Computed values

[PET-MAD-S 1.6 (machine-learned potential)] ordered SrSe₀.₈Te₀.₂ [I4/m]: elastic constant C44 = 21.11 GPa, Poisson's ratio (Hill average) = 0.232, longitudinal speed of sound in a polycrystal = 4.159 km/s, transverse speed of sound in a polycrystal = 2.456 km/s, elastic Debye temperature = 254.9 K
[PBE0] PdNiF6 [R-3]: computed band gap = 4.38 eV
[B3LYP] ordered Cs₀.₅Li₀.₅H [R3m]: computed smallest direct gap = 4.019 eV
[GFN1-xTB (tight binding)] ordered Sn₀.₃₇₅Ge₀.₂₅Si₀.₃₇₅ [P3m1]: shear modulus (Hill average) = 18.36 GPa, Young's modulus (Hill average) = 49.96 GPa, elastic constant C11 = 79.83 GPa, elastic constant C12 = 49.77 GPa, elastic constant C13 = 41.76 GPa, elastic constant C33 = 113.1 GPa
[DFT-LDA] rhombohedral Al4C3 [R-3m], -1.5% uniaxial strain along [1-100]: computed smallest direct gap = 1.943 eV
[HSE06 hybrid DFT] GaV₂Ta [P4/mmm]: elastic constant C13 = 119.9 GPa, elastic constant C33 = 302.1 GPa, elastic constant C44 = 81.72 GPa, Poisson's ratio (Hill average) = 0.313, longitudinal speed of sound in a polycrystal = 5.443 km/s, transverse speed of sound in a polycrystal = 2.841 km/s
[SevenNet-0 (machine-learned potential)] NiY₂P [Amm2] (remark: without LO-TO splitting): top optical phonon = 256 cm⁻¹
[DFT (PBEsol)] La2GaFeO6 [R-3] (remark: not the ground state): lowest optical phonon at the zone centre (negative if imaginary) = -34.21 cm⁻¹
[r2SCAN meta-GGA] AlIn₂Ti₃ [P4/mmm]: density of states within about 0.2 eV of the Fermi level = 0.810 states/eV per atom, Drude plasma energy (mean over directions) = 3.951 eV, Drude plasma energy (in the basal plane) = 4.590 eV, resistivity times mean free path, ρλ (mean over directions) = 12.71 10⁻¹⁶ Ω m², resistivity times mean free path, ρλ (in the basal plane) = 9.416 10⁻¹⁶ Ω m², resistivity times mean free path, ρλ (along c) = 42.30 10⁻¹⁶ Ω m²
[r2SCAN meta-GGA] MgZr3N [Pmmm], -3.6% uniaxial strain along [100]: lowest optical phonon at the zone centre (negative if imaginary) = 121.7 cm⁻¹
[PBEsol+DMFT] GaCoFeV [F4̄3m], ε_biax = -1.6% in the (001) plane: largest lasting moment of a d shell in the paramagnet = 0.554 μB, largest instantaneous moment of a d shell = 1.787 μB, mass enhancement of the quasiparticles = 1.781
[r2SCAN meta-GGA] OsSi2 [Fm-3m] (remark: without LO-TO splitting): top optical phonon = 289 cm⁻¹
[r2SCAN meta-GGA] Al₅Rh₃Ru₂ [P4/mmm]: resistivity from phonons at 300 K (in the basal plane) = 5.442 μΩ cm, resistivity from phonons at 300 K (along c) = 5.675 μΩ cm, electron-phonon coupling constant λ = 0.172, electrons' mean free path at 300 K = 30.92 nm
[DFT-LDA] Cr₂WNb [Fm3̄m] (remark: without LO-TO splitting): top optical phonon = 287 cm⁻¹
[rVV10] TaSe₂ (tantalum diselenide) [R3̄m], ε_biax = +1% in the (0001) plane: computed band gap = 0.00 eV [experiment: unstrained TaSe2 (P63/mmc): band gap 0 eV (a metal, no gap)]
[SevenNet-l3i5 (machine-learned potential)] Lu₂SiO₅ (LSO) [C2/c] (remark: without LO-TO splitting): top optical phonon = 773 cm⁻¹
[DFT (PBEsol)] SrSb₂SnO₆ [R3], ε_[0001] = +3%, uniaxial: volume = 17.4 Å³ per atom
[r2SCAN meta-GGA] AlPd₂TiSr [I4̄m2], cell parameters taken from SrScPd₂Al: resistivity at 300 K = 112.5 μΩ cm
[PET-MAD-S 1.6 (machine-learned potential)] Li₂RbSbBr₆ [R3̄]: lowest optical phonon at the zone centre (negative if imaginary) = 38.16 cm⁻¹
[r2SCAN meta-GGA] CaNaClBr₂ [Cmcm]: density = 3.081 g/cm³, mean distance to the nearest neighbour = 2.820 Å, lattice constant a = 4.140 Å, lattice constant b = 13.42 Å, lattice constant c = 10.02 Å, mean distance from Na to its 8 nearest neighbours = 3.189 Å
[HSE06 hybrid DFT] AlInMgTe₄ [I4̄]: computed band gap = 2.36 eV
[r²SCAN+D3(BJ)] TiZrNa₂RbCsO₆ [Amm2] (remark: doubtful): hole mass (harmonic mean over directions) = 1.649 m_e
[mBEEF] WSn2SSe5 [P3m1] (remark: doubtful: it includes the strain energy of another functional's geometry): energy of formation = -0.19 eV per atom
[r2SCAN meta-GGA] AlSiCN [P3m1]: lattice constant a = 3.089 Å, lattice constant c = 5.020 Å, density = 3.245 g/cm³, mean distance to the nearest neighbour = 1.846 Å, shortest distance from Al to its first shell of neighbours = 1.898 Å, longest distance from Al to its first shell of neighbours = 2.002 Å